Simulation summary

[DFT-PBE] Sc4InN5 in C2/m: calculated band gap = 0.73 eV
[DFT (LDA)] rock-salt ZnO in Fm-3m, no. 225: calculated band gap = 0.96 eV [expt.: ZnO (phase not stated): band gap 3.2 eV (probably optical gap)]
[HSE06@PBE] K2NiF4-type Ba2PbO4: calculated band gap = 2.42 eV [expt.: optical gap 1.45 eV (from a Tauc plot, at an unstated temperature, by diffuse reflectance, on a powder)]
[GW (G0W0 from PBE)] Mo2SSe2Te in P3m1, no. 156, (0001) in-plane biaxial strain of +1.5%, no out-of-plane cell relaxation (remark: doubtful): calculated band gap = 0.98 eV
[HSE06@PBE] wurtzite ZnS in P63mc: calculated band gap = 3.20 eV [expt.: band gap 3.91 eV (2H, 2 K, gap at Gamma)]
[DFT (LDA)] β-Si3N4: calculated band gap = 4.12 eV [expt.: Si3N4 (amorphous): band gap 5.0 eV (298 K)]
[GLLB-SC] GeSi3 in P3m1, no. 156: calculated band gap = 0.65 eV
[LDA (VWN)] Al2SeS in P-3m1: calculated band gap = 1.11 eV